DFT results

At the r²SCAN level, calcite-type VBO3 in R-3c shows a spin magnetic moment of V of 1.59 μ_B.
According to LDA, orthorhombic Sr$_{2}$(VO)$_{3}$(SeO$_{3}$)$_{5}$ in Pnma has a spin magnetic moment of V of 0.62 μ_B.
According to r²SCAN+rVV10, BaV6O11 in P63/mmc has a spin magnetic moment of V of 1.36 μ_B.
According to r²SCAN0, D022 VAl$_{3}$ in I4/mmm has a spin magnetic moment of V of 0.00 μ_B.
At the PBE+U level, monoclinic V$_{6}$O$_{13}$ in C2/m shows a spin magnetic moment of V of 0.82 μ_B and a spin magnetic moment of O of 0.19 μ_B.
In experiments on GaV4S8 (rhombohedral lacunar spinel, R3m), the ordered moment is 0.22 μB (for V, 1.5 K, powder neutron diffraction). At the HSE06+D3 level, lacunar spinel GaV$_{4}$S$_{8}$ in F-43m shows a spin magnetic moment of V of 1.60 μ_B.
According to AM05, 1T-VSe2 in P-3m1 (remark: it relaxed far from the starting structure) has a spin magnetic moment of V of 0.34 μ_B.
According to HSE06+D3, C40 VSi$_{2}$ in P6$_{4}$22 has a spin magnetic moment of V of 0.37 μ_B.